DFT results

## Ca4SnTe5 [I4/m]
r²SCAN+rVV10 results
bulk modulus: 43 GPa

## Lu2Hg9Ge4F24 [P-1]
r²SCAN+D4 results
bulk modulus: 31 GPa

## Ba3Zr2O7 [I4/mmm]
DFT (r2SCAN) results
bulk modulus: 130 GPa

## LuCuO3 [Pnma]
r²SCAN+U results
bulk modulus: 152 GPa

## AcRhC2 [P41]
DFT (r2SCAN) results
bulk modulus: 139 GPa

## Cs2CoUO6 [Immm]
r²SCAN+U results
bulk modulus: 31 GPa

## spinel MgMn2O4 [I41/amd]
r²SCAN+U results
bulk modulus: 145 GPa
expt.: MgMn2O4 (tetragonal spinel, I41/amd): bulk modulus 155.1 GPa (high-pressure synchrotron powder XRD)

## LiPd2Be15 [P3m1]
DFT (r2SCAN) results
bulk modulus: 130 GPa

## berndtite (SnS2) [P-3m1]
r²SCAN+rVV10 results
bulk modulus: 36 GPa
expt.: bulk modulus 29 GPa (berndtite, single crystal, isothermal, linear P-V fit to 5 GPa, static compression)

## CaGa2P2 [P2/m]
DFT (r2SCAN) results
bulk modulus: 68 GPa

## SrLu3AlSiO9 [P21/c]
DFT (r2SCAN) results
bulk modulus: 117 GPa

## Y2Cu3Zn8Ga6 [R-3m]
DFT-PBEsol results
bulk modulus: 98 GPa